- LiSbSe2 [P21/m, monoclinic]: PBE+D3 calculated energy gap between occupied and unoccupied states 0.114 eV
- Cd5SeTe4 [Cm]: DFT-LDA calculated energy gap between occupied and unoccupied states 0.149 eV, calculated maximum gap around the Fermi energy 0.297 eV [lab value: Cd5SeTe4 (alloy, F-43m): band gap 1.43 eV (photoluminescence)]
- Cd2AsCl [R3m], under +2.4% of biaxial strain in the (0001) plane (on the ordered crystal's own axes): DFT (PBEsol) calculated energy gap between occupied and unoccupied states 0.000 eV
- stannite Cu2HgSiTe4: AM05 calculated energy gap between occupied and unoccupied states 0.153 eV
- rutile MgF2 [P42/mnm, tetragonal], Au on the Mg site, 1 out of 8: HSE06@PBE calculated energy gap between occupied and unoccupied states 2.598 eV, net magnetic moment of the simulation cell (spin only) 1 Bohr magnetons, maximum site-projected spin moment 0.654 Bohr magnetons
- GeSi9 [R3m, rhombohedral], neutral Si vacancy (site 1 of 9), 30-atom supercell: rSCAN calculated energy gap between occupied and unoccupied states 0.000 eV
- InGaSb2 [Cm, monoclinic]: DFT (r2SCAN) calculated energy gap between occupied and unoccupied states 0.000 eV
- WMo3S5Se3 [Cm, monoclinic], Sb on the Mo site (site 1 of 3), 1 out of 6: PBE+D3(BJ) calculated energy gap between occupied and unoccupied states 0.000 eV
- SnSi2CGe2 [P3m1, trigonal]: PBE+D3(BJ) calculated energy gap between occupied and unoccupied states 0.000 eV
- SnSi9 [Cm, monoclinic], neutral Si vacancy (site 6 of 9), 30-atom supercell: DFT (r2SCAN) (remark: doubtful: the moment doesn't fit the electron count, so bands are partly filled on this k-mesh) calculated energy gap between occupied and unoccupied states 0.000 eV
- TiSn3Se8 [P-3m1, trigonal]: DFT-LDA calculated energy gap between occupied and unoccupied states 0.000 eV
- In2PAs [P3m1, trigonal], neutral As-on-P antisite, 36-atom supercell: DFT (PBEsol) calculated energy gap between occupied and unoccupied states 0.052 eV
- CdZnSeTe [P3m1, trigonal], P on the Te site (site 3 of 3), 1 out of 9: DFT-LDA calculated energy gap between occupied and unoccupied states 0.000 eV
- In2GaAlSb4 [R3m, rhombohedral], neutral Ga vacancy, 32-atom supercell: DFT (PBEsol) calculated energy gap between occupied and unoccupied states 0.000 eV
- Pb3Sn2S5 [C2/m, monoclinic]: RPBE calculated energy gap between occupied and unoccupied states 0.115 eV
- 2H-MoTe2 [P63/mmc], Fe substituting for Mo, 1 in 8: r²SCAN+rVV10 calculated energy gap between occupied and unoccupied states 0.168 eV
- InSb: DFT (r2SCAN) calculated energy gap between occupied and unoccupied states 0.034 eV
- In2Al2PSb3 [P3m1, trigonal]: DFT-LDA calculated energy gap between occupied and unoccupied states 0.000 eV
- GeSi3 [P2/m, monoclinic]: GFN1-xTB (tight binding) calculated energy gap between occupied and unoccupied states 0.107 eV
- AlGaP2 [P-4m2, tetragonal], Fe on the Al site, 25% Fe-doped: hybrid DFT (HSE06) (remark: doubtful: the step to a band edge, which was taken from another method's bands, may not hold here) calculated energy gap between occupied and unoccupied states 0.000 eV
- CdHgSTe [R3m]: PBE+D4 calculated energy gap between occupied and unoccupied states 0.000 eV
- GeBiSb3Se7 [P3m1, trigonal], Sn on the Sb site (site 2 of 3), 1 out of 12: r²SCAN+rVV10 calculated energy gap between occupied and unoccupied states 0.000 eV, calculated maximum gap around the Fermi energy 0.207 eV
- Sn2GeSi7 [Imm2, orthorhombic], neutral Si vacancy (site 4 of 7), 30-atom supercell: DFT (PBEsol) calculated energy gap between occupied and unoccupied states 0.000 eV
- HfZrSe4 [P-3m1, trigonal], neutral Zr vacancy, 24-atom supercell: PBE+D3(BJ) calculated energy gap between occupied and unoccupied states 0.000 eV
- Mg2CdZnO4 [P4/mmm, tetragonal]: PBE+D3(BJ) calculated energy gap between occupied and unoccupied states 0.143 eV
- In3PAsSb [Cm, monoclinic]: DFT-LDA calculated energy gap between occupied and unoccupied states 0.026 eV
- ε-GaTe [P-6m2], Br substituting for Te (site 1 of 2), 1 in 16: PBEsol+D3 calculated energy gap between occupied and unoccupied states 0.000 eV
- WMo3S3Te5 [P1, triclinic], F on the S site (site 3 of 3), 1 out of 6: r²SCAN+rVV10 calculated energy gap between occupied and unoccupied states 0.154 eV
- spinel MgCr2S4, Pd on the Cr site, 12.5% Pd-doped: DFT (PBEsol) calculated energy gap between occupied and unoccupied states 0.000 eV
- Ge2Si [P3m1], neutral Ge-on-Si antisite (site 4 of 4), 48-atom cell: DFT-LDA calculated energy gap between occupied and unoccupied states 0.000 eV
- LiCr3O8 [Pnnm], neutral O vacancy (site 1 of 3), 48-atom cell: hybrid DFT (HSE06) (remark: not the ground state) calculated energy gap between occupied and unoccupied states 1.897 eV, net magnetic moment of the simulation cell (spin only) 14 Bohr magnetons, maximum site-projected spin moment 2.386 Bohr magnetons
- WSSe [P3m1, trigonal], neutral W vacancy (site 1 of 4), 36-atom supercell: DFT-LDA calculated energy gap between occupied and unoccupied states 0.000 eV